## LiFeW2O8 (space group C2/c)
r2SCAN+rVV10 results
remark: not the ground state
maximum site-projected spin moment: 4.032 μ_B
observed: ordered moment = 4.2 μB (for Fe, give or take 0.1, the amplitude of a nearly circular cycloid, at 5 K, by neutron diffraction, on a powder)

## copper(III) fluoride (space group #182), neutral Cu-site vacancy (V_{Cu}), cell size N_atoms = 24
PBEsol results
maximum site-projected spin moment: 0.763 μ_B

## Ga14Se7BiTe13 (space group P1)
rev-vdW-DF2 results
remark: doubtful
maximum site-projected spin moment: 0.038 μ_B

## GdCuO2 (space group #166), (11-20) surface, thickness t = 3.6 Å
HSE06 results
maximum site-projected spin moment: 6.886 μ_B